crystal	space group	case	theory	remark	result	measured
marcasite-type NiAs2	-	+1.6% (001) biaxial strain	DFT-r2SCAN	-	density of states within about 0.2 eV of the Fermi level 0.379 states/eV per atom; energy relative to the unstrained cell 5.117 meV/atom; mean in-plane stress, positive in tension 3.108 GPa	-
CoZn	P-6m2, no. 187	-	DFT-r2SCAN	-	computed band gap 0.00 eV	-
EuCo3Ag2	P6/mmm, no. 191	-	PET-OMat-S (machine-learned potential)	without LO-TO splitting	highest zone-center phonon frequency 240 cm-1	-
NbW3CN3	Cm, no. 8	-	PET-OMAD-S (machine-learned potential)	without LO-TO splitting	highest zone-center phonon frequency 739 cm-1	-
ScInO3	R32, no. 155	+3% (0001) biaxial strain, out-of-plane dimension fixed	optB86b-vdW	doubtful	hole mass (harmonic mean over directions) 1.562 m_e	-
A15 V3Ga	-	-	DFT-r2SCAN	-	density 6.859 g/cm³; mean distance to the nearest neighbour 2.450 Å; lattice constant a 4.759 Å; mean distance from the Ga site to its 12 nearest neighbours 2.660 Å	density 6.64 g/cm³ (x-ray lattice parameters), a = 4.817 Å (A15)
TaVCN	P3m1, no. 156	-	PET-OMat-S (machine-learned potential)	-	volume 10.1 Å³/atom	-
defect chalcopyrite HgIn2Te4	I-4	-	DFT-r2SCAN	-	formation energy -0.41 eV/atom	-
CaZn2P2	P-3m1, no. 164	+1% (0001) biaxial strain	PET-MAD-S 1.6 (machine-learned potential)	-	volume 19.3 Å³/atom	unstrained CaZn2P2 (P-3m1): volume 19.31 Å³/atom (diffraction)
Pt2Ni2GeSi3	Pm, no. 6	-	DFT-PBE	-	lattice constant a 5.416 Å; lattice constant b 3.531 Å; lattice constant c 5.941 Å; density 9.712 g/cm³; mean distance to the nearest neighbour 2.354 Å; β of the conventional cell 90.29 °	-
Hf2TiCrN4	P2/m, no. 10	-	DFT-PBE	-	formation energy -1.32 eV/atom	-
PtAl2	P4/mmm, no. 123	-	DFT-PBEsol	-	density 7.947 g/cm³; mean distance to the nearest neighbour 2.566 Å; lattice constant a 4.176 Å; lattice constant c 2.984 Å; mean distance from the Pt site to its 10 nearest neighbours 2.650 Å	PtAl2 (Fm-3m): density 7.963 g/cm³ (X-ray)